Calculated properties

Experimentally, La3CuGeSe7 (P63) has a band gap of 2.0 eV (hexagonal, approximate value). vdW-DF2 predicts that La3CuGeSe7 (space group P63, hexagonal) has a calculated direct band gap of 0.97 eV.
When CaMoO4 (I41/a) is measured, the volume is 12.98 Å³/atom (diffraction). PET-MAD (a learned potential that was trained on r2SCAN), at its own relaxed structure and not DFT's gives powellite (calcium molybdenum oxide) a volume of 13 A^3/atom.
In experiments on LaNi12B6 (Cmc21), a = 9.598, b = 7.414, c = 11.075 Å (diffraction, on the paper's own axes). GGA-PBEsol predicts that LaNi12B6 (space group Cmc21, orthorhombic) has a cell length a of 9.503 Å, a b-axis length of 7.324 Å and a unit cell dimension c of 10.952 Å.
HSEsol gives Sc2Co (space group I4/mcm, tetragonal) (remark: in its own antiferromagnetic order) a magnetic moment of 0.0 μB per atom.
Experiment gives AuSn (P63/mmc) a volume of 22.35 Å³/atom (diffraction). HSE06+D3 predicts that NiAs-type AuSn has a volume of 22 A^3/atom.
HSE06 hybrid DFT gives Zr5Ge3 (space group P63/mcm, hexagonal) a volume of 20 A^3/atom.
As measured, CoS2 (Pa-3) has an ordered moment of 0.9 μB (pyrite, for Co, 2 K). revTPSS gives cobalt disulphide (CoS2) (space group Pa-3, cubic) a site-resolved spin magnetic moment of Co of 0.93 μB.
rev-vdW-DF2 predicts that L21 Pd2TiIn has a volume of 16 A^3/atom.